Computed values

## HfZr$_{2}$N$_{3}$ [C2/m], C2/m order
DFT-LDA results
theoretical E$_{gap}$: 0.00 eV

## GaAl$_{5}$P$_{3}$As$_{3}$ [P3m1], +1% biaxial strain in the (0001) plane
r2SCAN+rVV10 results
theoretical E$_{gap}$: 1.70 eV

## GeSiO4 [P21], +0.5% uniaxial strain along [100]
WC results
theoretical E$_{gap}$: 4.53 eV

## TaPtSe$_{2}$Te$_{2}$ [P2/m]
LDA+SOC results
theoretical E$_{gap}$: 0.00 eV

## Sn4S7Se [R3m], -0.75% uniaxial strain along [1-100]
PBE0@PBE results
theoretical E$_{gap}$: 2.45 eV

## Zn$_{3}$S$_{2}$Se [P3m1]
hybrid DFT (HSE06) results
theoretical E$_{gap}$: 2.78 eV

## orthorhombic calcium dichloride [Pnnm], -1.2% biaxial strain in the (010) plane
HSE06@PBE results
remark: doubtful: the cell may not be fully relaxed
theoretical E$_{gap}$: 6.98 eV
expt.: unstrained CaCl2 (Pnnm): band gap 10.5 eV (single crystal, XPS and quantum yield)

## ordered CuGa$_{0.5}$Al$_{0.5}$O$_{2}$ [C2/m]
PBE+U results
theoretical E$_{gap}$: 1.42 eV
expt.: CuGa0.5Al0.5O2 (alloy, R-3m): band gap 2.84 eV (optical absorption)

## ordered Sn$_{0.5}$Ge$_{0.5}$O$_{2}$ [Cmmm], +1% uniaxial strain along [001]
HSE06@PBE results
theoretical E$_{gap}$: 2.29 eV

## AgCu$_{2}$Sn [Amm2], +1.5% biaxial strain in the (100) plane
MS2 results
theoretical E$_{gap}$: 0.00 eV

## SnSi3C4 [Amm2], +1.6% uniaxial strain along [100], other dimensions held
DFT (r2SCAN) results
theoretical E$_{gap}$: 1.30 eV

## dicopper tin trisulfide [Cc], +1.2% biaxial strain in the (001) plane
r2SCAN+D3(BJ) results
theoretical E$_{gap}$: 0.00 eV

## lead(II) zirconate [Amm2], -0.8% biaxial strain in the (001) plane
WC results
theoretical E$_{gap}$: 2.56 eV

## La$_{2}$RuTiO$_{6}$ [Fm$\bar{3}$m]
PBE0 results
theoretical E$_{gap}$: 1.81 eV

## K$_{2}$HgSiSe$_{4}$ [I$\bar{4}$]
HSE06@PBE results
theoretical E$_{gap}$: 2.24 eV

## TiSiC$_{2}$ [Cm], at 6 GPa
DFT (PBE) results
theoretical E$_{gap}$: 0.96 eV

## Cs$_{2}$PtC$_{2}$ [P$\bar{3}$m1]
DFT (PBE) results
theoretical E$_{gap}$: 1.22 eV

## Pb$_{2}$ZrGeO$_{6}$ [Amm2]
PBE0@PBE results
theoretical E$_{gap}$: 4.39 eV

## ordered AlTe$_{0.5}$Se$_{0.25}$S$_{0.25}$ [Cm]
HSE06@PBE results
theoretical E$_{gap}$: 1.39 eV

## Be$_{5}$Pt [F$\bar{4}$3m]
DFT (PBEsol) results
theoretical E$_{gap}$: 0.15 eV

## ordered K$_{0.5}$Li$_{0.5}$Te$_{0.25}$Se$_{0.75}$ [P3m1], at 0.5 GPa
HSE06@PBE results
theoretical E$_{gap}$: 1.24 eV

## YSiGeTaO$_{8}$ [I$\bar{4}$m2]
hybrid DFT (HSE06) results
theoretical E$_{gap}$: 5.07 eV

## GaAlPAs [R3m]
PBEsol+D3(BJ) results
theoretical E$_{gap}$: 1.21 eV

## Ge$_{4}$SnC$_{3}$ [P3m1], +1% biaxial strain in the (0001) plane
rev-vdW-DF2 results
theoretical E$_{gap}$: 0.00 eV